First-principles data

1. SnPt4S3Se7 (P3m1), -2.25% biaxial strain in the (0001) plane, other dimensions held: HSE06+D3 computed Eg^dir 1.249 eV, E_strained − E_unstrained 16.09 meV per atom, ⟨σ∥⟩ (tension positive) -5.601 GPa
2. GeIBr2 (C2/m), at 3 GPa: GW (G0W0 from r2SCAN) computed Eg^dir 4.213 eV
3. Rb2KNaCu2As2 (Pm): HSE06 computed Eg^dir 1.736 eV
4. C3F5AuClN (P2_1/m, #11): r2SCAN+D4 computed Eg^dir 3.713 eV
5. GeC (P6_3/mmc, #194), -3.6% uniaxial strain along [0001]: vdW-DF2 computed Eg^dir 0.482 eV
6. CsY2Br7 (Cmmm, #65): r²SCAN computed Eg^dir 3.380 eV
7. Pb2ZrSnO6 (Pmm2): HSE06 computed Eg^dir 3.956 eV, direction-averaged hole mass mh (harmonic mean) 0.895 m₀
8. InGeTe3 (R-3, #148), -1.5% biaxial strain in the (0001) plane: rev-vdW-DF2 computed Eg^dir 0.318 eV
9. C6H4BrNO (P2_1, #4): CAM-B3LYP computed Eg^dir 5.609 eV
10. Cd2Sn3O8 (C2/m, #12): HSE06 computed Eg^dir 2.884 eV
11. Y6ScInN8 (P2/m, #10): HSE06 computed Eg^dir 1.471 eV
12. Pb2BeSSe2 (I4mm, #107): HSE06 computed Eg^dir 0.944 eV
13. Al5N3O3 (Pmm2, #25): GW (G0W0 from r2SCAN) computed Eg^dir 6.015 eV
14. CdZn5Se4Te2 (P31m, #157), +0.8% biaxial strain in the (0001) plane: LDA computed Eg^dir 0.824 eV
15. V2MoO8 (C2/m), at 8 GPa: HSE06 computed Eg^dir 1.990 eV
16. SNF (P-421c), at 1 GPa: GW (G0W0 from r2SCAN) computed Eg^dir 6.178 eV, median ħω of optical transitions 11.86 eV
17. C2H6N4O2 (P2_1/c, #14): RS-DDH computed Eg^dir 6.116 eV
18. LuHBrI (P3m1, #156): HSE06+D3(BJ) computed Eg^dir 4.241 eV
19. C16H10ZnN4S4 (C2), +1% biaxial strain in the (010) plane: HSE06+D3(BJ) computed Eg^dir 3.694 eV, direction-averaged hole mass mh (harmonic mean) 3.851 m₀
20. Na4HgP2 (R-3m, #166): HSE06 computed Eg^dir 1.813 eV
21. corundum-type In2O3 (R-3c), -1.5% uniaxial strain along [1-100]: HSE06 computed Eg^dir 2.761 eV, E_strained − E_unstrained 1.903 meV per atom, stress along the uniaxial loading direction (positive for tension) -3.098 GPa; vs lab value: unstrained In2O3 (cubic bixbyite, Ia-3): band gap 2.9 eV
22. α-La2WO6, -0.75% biaxial strain in the (001) plane: HSE06 computed Eg^dir 4.371 eV, direction-averaged hole mass mh (harmonic mean) 2.505 m₀
23. Ca2Ta2O7 (P2_1, #4): HSE06 computed Eg^dir 4.948 eV
24. FeC6Ge2N6 (P-3, #147), at 2 GPa: r2SCAN+rVV10 (remark: doubtful: the cells may differ in a second way, such as a distortion that only some of them made, so their differences needn't come from the stated change) computed Eg^dir 4.073 eV
25. Pb2CdI6 (P-31m, #162): GLLB-SC computed Eg^dir 3.757 eV
26. SnGe2Si13 (P-42m, #111): B1WC computed Eg^dir 0.952 eV
27. CdHg3Te4 (I-42m, #121), -2% biaxial strain in the (100) plane: HISS+SOC computed Eg^dir 0.331 eV, E_strained − E_unstrained 4.708 meV per atom, ⟨σ∥⟩ (tension positive) -1.070 GPa
28. thortveitite-type In2Si2O7, +2% uniaxial strain along [001]: HSE06@PBE computed Eg^dir 4.680 eV
29. C5H4N2O2 (P2_1/m, #11), at 4 GPa: r2SCAN+D3(BJ)-ATM computed Eg^dir 2.941 eV
30. Ga4B3P7 (Imm2, #44), on the lattice of Al4B3P7: PBEsol+D3 computed Eg^dir 0.815 eV
31. In3Ga2P2As3 (Cm): LDA (remark: doubtful: the gap is so narrow that the bands may be crossed or inverted) computed Eg^dir 0.054 eV
32. Ag2SiS3 (P2_1/c, #14), +1% biaxial strain in the (001) plane: r²SCAN computed Eg^dir 2.021 eV